Simulation summary

Compound; Space group; Case; Theory; Remark; Result; experimental value
orthorhombic PtCu3Al8 intermetallic; C222; -2% biaxial strain in the (100) plane; PET-OMAD-S (machine-learned potential); -; volume 15 Å³ per atom; -
orthorhombic tungsten titanium vanadium oxide WTi2VO8; Pmmm; -1% uniaxial strain along [100]; GGA-PBE; -; "density of states within about 0.4 eV of the Fermi level 0.480 states/eV per atom; spin polarisation near the Fermi level 52.02 %; largest spin moment on one atom 1.255 μB; energy relative to the unstrained cell 1.063 meV/atom; uniaxial stress, positive in tension -2.822 GPa"; -
3R-MoTe2; R3m; -; RPBE; doubtful: it includes the strain energy of another functional's geometry; energy of formation -0.2 eV per atom; MoTe2 (P21/m): formation enthalpy = -84 kJ/mol (powder, 298.15 K, quoted from O'Hare and Hope)
tetragonal Nb2Mo3 intermetallic; I4/mmm; -; optB88-vdW; -; density of states within about 0.2 eV of the Fermi level 0.546 states/eV per atom; -
orthorhombic AlB3N4; Imm2; at 1 GPa; rev-vdW-DF2; -; computed smallest direct gap 2.783 eV; -
Mg4Zn3O7; R-3m; +1.5% uniaxial strain along [0001]; GGA-PBEsol; -; mean electron mass 0.29 electron masses; -
trigonal ordered Ba0.5Sr0.5PtAs; P-3m1; -; GGA-PBE; -; energy of formation -1.0 eV per atom; -
monoclinic scandium indium nitride Sc5InN6; C2/m; -0.8% biaxial strain in the (001) plane; GGA-PBE; -; "longest distance from In to its first shell of neighbours 2.363 Å; strain normal to the (001) plane 0.540 %"; -